r2SCAN predicts that AuHf23N12 (space group Pmm2) has a volume of 15.4 Å³ per atom.

r²SCAN+rVV10 gives NdBi (space group Fm-3m) a volume of 34.0 Å³ per atom. When it is measured, the volume is 33.14 Å³/atom (diffraction).

r²SCAN+rVV10 predicts that tetragonal AuIn₇Te₄Se₁₆ (space group I4̄) has a volume of 28.2 Å³ per atom.

HSE06 predicts that BaSr7Bi16O48 (space group P-31m) has a volume of 16.1 Å³ per atom.

r2SCAN predicts that monoclinic Dy₂Ga₂Al (space group C2/m) has a volume of 21.5 Å³ per atom.

rev-vdW-DF2 predicts that rhombohedral Y₄C₂Se (space group R3̄m) has a volume of 21.5 Å³ per atom.

r2SCAN gives monoclinic Dy₅Cd (space group C2/m) a volume of 29.8 Å³ per atom.

r²SCAN+rVV10 predicts that orthorhombic La₄GeTe₃ (space group Cmmm) has a volume of 33.2 Å³ per atom.